Calculated properties

r2SCAN predicts that the Ti₄TaAl₅ (110) surface (space group P2/m) (7.7 Å thick layer) has a calculated energy gap of 0.00 eV.
HISS gives a (010)-oriented film of YAlO₃ (with a thickness of about 11 Å, orientation given in the ordered crystal's own axes) a calculated energy gap of 6.11 eV.
PBEsol gives La4Y6Pd3Pt (space group P1) a calculated energy gap of 0.00 eV.
HISS gives an isolated sheet of Bi₂Sb₂S₃Te₃ (space group P2/m) (N = 3 layers) a calculated energy gap of 0.55 eV.
HSE06 gives the Cd₂ZnSeTe₂ (100) surface (space group Cmc2₁) (6.6 Å thick layer) a calculated energy gap of 2.51 eV.
HISS predicts that Nb₂Sn₃ (space group Cmce) has a calculated energy gap of 0.00 eV.
PBEsol predicts that the (010) surface of DyMoB4 (space group Pbam) (5.8 Å film) has a calculated energy gap of 0.00 eV.
HISS+SOC gives the Cs₃IrH₆ (110) surface (space group Fm3̄m) (12.7 Å thick layer) a calculated energy gap of 2.64 eV.
HSE03 gives SrCaZnP₂ (space group Cmc2₁) a calculated energy gap of 1.42 eV.
r2SCAN predicts that MoPAs (space group Cmc2₁) has a calculated energy gap of 0.00 eV.
LDA gives the La₃ScO₆ (010) surface (space group Amm2) (18.7 Å thick layer) a calculated energy gap of 2.88 eV.
r2SCAN predicts that the Ba₃Ca (110) surface (space group P4/mmm) (6.8 Å thick layer) has a calculated energy gap of 0.00 eV.
HSE06 gives a (110)-oriented film of CaMgY₂ (about 8 Å thick, orientation given in the ordered crystal's axes, with barium in place of the outermost calcium) a calculated energy gap of 0.00 eV.
BEEF-vdW gives the (100) surface of SrGeOSe2 (space group P212121) (9.3 Å film) a calculated energy gap of 1.85 eV. In the lab, bulk SrGeOSe2 (P212121) shows a band gap of 3.16 eV (UV-vis diffuse reflectance).
r²SCAN+D3(BJ) gives Cu₆InSn (space group P6̄m2) a calculated energy gap of 0.00 eV.
r2SCAN gives K₅H₃F₂ (space group C2/m) a calculated energy gap of 4.36 eV.
HSE06 predicts that the PdCo₂Ge₂ (100) surface (space group P4/mbm) (6.8 Å thick layer) has a calculated energy gap of 0.00 eV.
r²SCAN+D3(BJ) predicts that the Nb₄C₂SiGe (112̄0) surface (space group P6̄m2) (4.8 Å thick layer) has a calculated energy gap of 0.00 eV.
HSE06 gives Ti₄SbN₂S (space group P6̄m2) a calculated energy gap of 0.00 eV.
N12 predicts that the Ca₄S₃ (101̄1) surface (space group R3̄m) (10.2 Å thick layer) has a calculated energy gap of 0.00 eV.
HSEsol gives the (010) surface of SnSi6C (space group Cm) (3.6 Å film) a calculated energy gap of 0.93 eV.
HISS gives the CaY₃ (112̄0) surface (space group P6̄m2) (7.2 Å thick layer) a calculated energy gap of 0.00 eV.
HSE06 gives the YGeBi (001) surface (space group Cmcm) (6.2 Å thick layer) a calculated energy gap of 0.00 eV.
PBEsol predicts that KLaCdF6 (space group P-6) has a calculated energy gap of 4.97 eV.
PBEsol predicts that the HfNiSi (101̄1) surface (space group R3̄m) (3.5 Å thick layer) has a calculated energy gap of 0.00 eV.
HSEsol gives Cu₃In (space group Immm) a calculated energy gap of 0.00 eV.
PBEsol predicts that the SrPdIn (001) surface (space group Pnma) (8.5 Å thick layer) has a calculated energy gap of 0.00 eV.
HSE06 gives the AlGeP (112̄0) surface (space group P3m1) (7.8 Å thick layer) a calculated energy gap of 1.07 eV.
HSE06 predicts that the Ti₂NbGe₆ (001) surface (space group C222) (20.2 Å thick layer) has a calculated energy gap of 0.00 eV.
SOGGA predicts that the (11-20) surface of TaWC2 (space group P-6m2) (4.4 Å film) has a calculated energy gap of 0.00 eV.
HSE06 predicts that the (010) surface of TiNb2Mo3 (space group Cmm2) (9.0 Å film) has a calculated energy gap of 0.00 eV.
PBEsol predicts that WS₂O (space group P6/mmm) has a calculated energy gap of 0.00 eV.